Bi2Y [Cmce, orthorhombic], +5.4% [001]/[100] shear strain; PET-MAD-S 1.6 (machine-learned potential); E_strained − E_unstrained: 4.528 meV/atom; shear component of the stress tensor: 0.879 GPa
B20 CoSi [P213, cubic]; DFT-PBEsol; mass density: 6.846 g/cc; average nearest-neighbour interatomic distance: 2.297 Å; lattice parameter a: 4.387 Å; mean distance d_avg of the 13 nearest atoms from the Si site: 2.519 Å; vs observed: density 6.56 g/cm³ (300 K), a = 4.44 Å (FeSi type (B20))
KNO3-IV, ε_biax = +1% in the (001) plane; PET-OMAD-S (machine-learned potential); atomic volume: 15.9 Å³ per atom; vs observed: unstrained KNO3 (Pnma): volume 15.96 Å³/atom (298 K, diffraction)
Fe2P-type Pd2Ge, ε_biax = +3% in the (0001) plane; DFT-PBE; near-Fermi-level density of states (DOS, window half-width ≈ 0.2 eV): 0.246 states/eV per atom; E_strained − E_unstrained: 5.455 meV/atom; average in-plane stress (tensile positive): 1.891 GPa
SnCoAg2 [Fm-3m, cubic]; DFT-PBEsol; net spin moment: 0.36 μ_B/atom
ZrRb4Se4 [P-43m, cubic], in the Rb4TiSe4 lattice; DFT-PBEsol; average nearest-neighbour interatomic distance: 2.925 Å; mean distance d_avg of the 4 nearest atoms from the Zr site: 2.519 Å
Bi2Ga2CaBa [P2/m, monoclinic]; DFT-PBEsol; near-Fermi-level density of states (DOS, window half-width ≈ 0.2 eV): 0.358 states/eV per atom
Hf3Si3N8 [R3, rhombohedral], +2.25% strain along [0001], no Poisson relaxation; PET-MAD-S 1.6+D3(BJ) (machine-learned potential); E_strained − E_unstrained: 6.986 meV/atom; longitudinal stress in uniaxial tension (+) or compression (−): 8.531 GPa
InSe, nanosheet, -1% equibiaxial in-plane strain; DFT-PBE; wavenumber of the lowest-lying optical phonon at the Brillouin zone centre (negative if imaginary): 34.11 1/cm
MoBaP2O8 [C2/m, monoclinic], (001) in-plane biaxial strain of +1.6%, no out-of-plane cell relaxation; DFT-PBEsol; average nearest-neighbour interatomic distance: 1.684 Å; min. O–1NN distance: 1.520 Å; longest center-to-vertex distance in the O coordination polyhedron: 1.567 Å
FeSb [P63/mmc, hexagonal]; DFT-r2SCAN (remark: doubtful); atomic volume: 18.5 Å³ per atom
In4N2PAs [Pm, monoclinic]; DFT-PBEsol; near-Fermi-level density of states (DOS, window half-width ≈ 0.2 eV): 0.158 states/eV per atom